Calculated properties

| compound | space group | case | method | remark | result | experiment |
|---|---|---|---|---|---|---|
| surface step NH3* + Cl* ⟶ NH2* + HCl* on Al3Ta(110) terminated by Al | - | - | harmonic transition-state theory on RPBE//rev-vdW-DF2 | a lower minimum lies just before the saddle | log10(kf/s⁻¹) at 200 °C, per site at unit coverages -1.3; log10(kf/s⁻¹) at 300 °C, per site at unit coverages 1.0; log10(kf/s⁻¹) at 400 °C, per site at unit coverages 2.6 | - |
| reaction MoO2(acac)2(g) + 7/4 CO(g) → Mo(s) + 7/4 CH3CHCHC(CH3)O(g) + 3 CO2(g) | - | acac: acetylacetonate | rev-vdW-DF2 | this method missed its lab check, putting depositions too far uphill | reaction energy (electronic) 0.31 eV; ΔrG at 200 °C, pi = 1 bar for every gas -1.17 eV; ΔrG at 300 °C, pi = 1 bar for every gas -1.47 eV; ΔrG at 400 °C, pi = 1 bar for every gas -1.76 eV | - |
| alpha-quartz SiO2 | - | N–Cu defect pair (N_O–Cu_i), charge-state-specific ground-state geometry | r²SCAN | not checked against measurements | relaxation volume in charge state 0 16.5 Å3; slope of the defect formation energy versus biaxial strain in the (001) plane (tensile positive) for charge state 0 -81 meV/%; lowest slope of formation energy vs. tensile strain among defect orientations, uniaxial stress along [100], charge 0 -38 meV/%; highest slope of formation energy vs. tensile strain among defect orientations, uniaxial stress along [100], charge 0 -31 meV/% | - |
| initially bare Si0.5Ge0.5(100), with buckled dimers (p(2×2)), after adsorbing 13.1 F per nm² | - | removal of one surface atom as GeF4(g), 1.23 nm^2 surface supercell | rev-vdW-DF2//r²SCAN+rVV10 | not checked against measurements; a rebuilt layer, which a real surface needn't reach; an upper bound; one random arrangement of the alloy | energy of removal at the most favourable site found, using surface ligands where any are needed 4.60 eV | - |
| gaseous CrBr3 | - | name: chromium tribromide | ωB97X-D3(BJ) | - | center-to-ligand Cr-Br separation 2.262 angstrom; Br–Cr–Br angle 118 degrees | - |
| CHCHCHC(ads) → CCHCHC(ads) + H(ads) on the Ir(211) surface | - | - | optB88-vdW//rev-vdW-DF2 | the same calculation in rev-vdW-DF2 missed its lab check; the barrier may be far too high, as the path may not begin at the reactant's lowest pose | intrinsic activation energy of the surface step, from the adsorbed reactant 0.73 eV | - |
| perovskite CaTiO3 with 2 Ti replaced by Hf in a supercell of 8 formula units | - | P21, one SQS, σij = 0 | GGA-PBEsol | not checked against measurements | minimum Γ-point optical phonon wavenumber (40-atom cell, without LO/TO splitting) 41 cm⁻¹; frequency of the highest zone-center optical mode (40 atoms per cell, no LO/TO splitting) 820 cm⁻¹ | - |
| PbCdLi2 | #216 | - | r²SCAN | the lattice has imaginary phonons at 295 K in one or more functionals | lattice parameter a 6.918 angstrom | a = 6.837 Å (diffraction) |
| Ru(0001) + 6.0 Cl nm⁻² (terrace) | - | etch step *RuO + *Cl → RuOCl(g) (the Ru is an adatom, and takes Cl from the terrace), 1.01 nm^2 surface supercell | r²SCAN+rVV10 | not checked against measurements; other bonds change too | ETS − EIS 0.01 eV | - |
| amorphous InGaZnO4 | - | In atom (bonded to 6 O; 2.80 Å from the defect) at interstitial H (charge +1; as a hydroxyl; nearest metals Zn at 2.3 Å, Zn at 2.3 Å, Zn at 2.6 Å, Zn at 2.6 Å and In at 2.8 Å) | HSE06 on r²SCAN geometries | such values missed their lab check, which had only other elements; a learned potential made the glass | ¹¹⁵In quadrupole coupling C_Q (eQV_zz/h) -148 MHz | - |
| gas-phase reaction GeMe3(dmp) → GeMe3 + dmp | - | dmp: 3-dimethylaminopropyl | a collision-limit estimate on r²SCAN-D4//PBE0-D3(BJ) | not checked against measurements | maximum possible log10 k∞ at 200 °C, k∞ in s⁻¹ -12.1; maximum possible log10 k∞ at 300 °C, k∞ in s⁻¹ -6.4; maximum possible log10 k∞ at 400 °C, k∞ in s⁻¹ -2.3 | - |
| Nb | #229 | suspended (100)-oriented film, 0.66 nm in thickness,, number of atomic layers: 4, T: 300 K, transport axis: [001] | r²SCAN | not checked against measurements; magnetic here, unlike the bulk, perhaps spuriously; functionals differ widely on its moments | Sharvin conductance per unit width 8.93 G₀/nm; ballistic electrical conductance divided by cross-section area 1.04 ×10¹⁵ S/m²; ballistic conductance per area normalized to the bulk value 0.546; σ/σ_bulk in the constant relaxation time approximation with τ = τ_bulk 0.405; relative contribution of the majority spin channel to the total ballistic conductance 58 % | - |
| polar Pca2₁ Hf0.5Zr0.5O2 containing Y on 6.25% of cation sites together with compensating O-site vacancies on 1.56% of O sites | - | film constrained in plane to the (001) net of the polar phase, biaxially strained by -2%, own lowest-energy orientation, alloy modeled by one Hf15Zr15Y2O63 SQS | r²SCAN+rVV10 | not checked against measurements | energy relative to the polar orthorhombic Pca2_1 film -24.6 meV per formula unit | - |
| gas-phase reaction Ti(OMe)3(OEt) → TiH(OMe)3 + MeCHO | - | - | ωB97M-V//PBE0-D3(BJ) | not checked against measurements | reaction enthalpy ΔHr at T = 298 K 202.8 kJ mol⁻¹; Gibbs free energy change of the reaction at 298 K and 1 bar 154 kJ mol⁻¹; Gibbs free energy change of the reaction at 500 K and 1 bar 117 kJ mol⁻¹; Gibbs free energy change of the reaction at 700 K and 1 bar 81 kJ mol⁻¹ | - |
| an O vacancy near the interface of amorphous Al2O3 on amorphous InGaZnO4 | - | 2.5 Å into the amorphous InGaZnO4 from interface 2 | HSE | one site in one model; a metastable level; a nearby site is lower; a lower state of another sort isn't counted; this method missed its lab check | +1/0 trap level above the valence band edge of amorphous InGaZnO4 1.22 eV | - |
| InAs (space group F-43m) doped with Ga to 1.1×10²¹ cm⁻³ (6.25% substitution of In) | - | periodic doping, neutral charge state, lattice vectors held at pristine r2SCAN+rVV10 values, SOC off | TASK on r²SCAN geometries | not checked against measurements | doped-to-undoped conduction band velocity ratio at the filling level for one electron per dopant, corrected for supercell band folding 1; unfolded conduction band (CB) weight at the Fermi level for an electron density equal to the dopant density 98 %; relative Ga weight in conduction-band states at the one-electron-per-dopant filling level 4.7 %; wavefunction weight of the undoped conduction band on the replaced atom, at the nominal Fermi level for one electron per impurity atom 3.2 % | - |
| bare Cu(111) | - | Br atom (in BBr2; bonded to B) of reacted BBr3 (split into BBr2 (on Cu) and Br (on Cu)), coverage 1.14 per nm² | RPBE ΔSCF on r²SCAN+rVV10 geometries | not checked against measurements; other products may be lower | Br 3d5/2 XPS chemical shift referenced to Br bonded to B in the free BBr3 molecule after addition of the adsorbate-free surface's work function -2.72 eV | - |
| dissociative attachment process e + MnBr(CO)3 → Br + Mn(CO)3⁻ in the gas phase | - | - | PBE0-D3(BJ)//ωB97X-D3(BJ) | not checked against measurements; the double hybrid and the other functionals disagree; a ground state's spin is unsure | thermodynamic threshold (T = 0 K) 2.01 eV | - |
| gaseous GeF4(SMe2) | - | name: (dimethyl sulfide)tetrafluorogermanium | ωB97X-D3(BJ) | - | Ge Hirshfeld charge 0.61 e; Hirshfeld q_min(F) -0.25 e; highest Hirshfeld charge on any F atom -0.23 e; Hirshfeld charge on the dimethyl sulfide ligand 0.32 e | - |
| gaseous LaCl2(NHtBu) | - | - | PBE0-D3(BJ) | - | interatomic distance between the central lanthanum atom and the chlorine atom of the ligand 2.612 angstrom; interatomic distance between the central lanthanum atom and the nitrogen atom of the ligand 2.206 angstrom; intrinsic atomic orbital charge on the central La 1.17 e; QTAIM charge on the central La 2.07 e | - |
| AlNi | #221 | Ge diffusion via vacancies, occupying the Al lattice site, associated with a missing Al atom | PBEsol on r²SCAN geometries | the same calculation in r2SCAN missed its lab check; an upper bound | activation energy of diffusion at a fixed vacancy concentration 1.78 eV | - |
| aq. reaction producing SiCl(OH)2(GeH3) + GeH4 from HCl + Si(OH)2(GeH3)2 | - | 1 M in pure H2O, no dissociation, no explicit solvent waters | ωB97M-V/SMD//B3LYP-D4 | checked against only a few measurements | ΔG_rxn at 25 °C -105.6 kJ mol⁻¹; reaction energy (electronic, no ZPE or thermal corrections) -103.5 kJ mol⁻¹ | - |
| antiparallel heterobilayer of SnS2 on ZrS2 undergoing interlayer sliding from AbC AcB to AbC BaC | - | atomic planes listed from the bottom, A/B/C for anions, layers strained to share one in-plane unit cell | LDA | not checked against measurements | a 3.613 angstrom; change in the electrostatic potential discontinuity, top-side minus bottom-side vacuum -109.7 mV; 2D ferroelectric polarization (half the magnitude of the out-of-plane dipole change per area on switching) 0.485 pC/m; sliding barrier (out of AbC AcB stacking) 27.30 meV per unit cell; sliding barrier per area (out of AbC AcB stacking) 2.415 meV/Å²; sliding barrier (out of AbC BaC stacking) 5.10 meV per unit cell | - |
| the reaction CHNH* → CNH* + H* on Ru/Si-terminated CsCl-type RuSi(110) | - | - | RPBE//rev-vdW-DF2 | - | intrinsic activation energy of the surface step, from the adsorbed reactant 0.99 eV | - |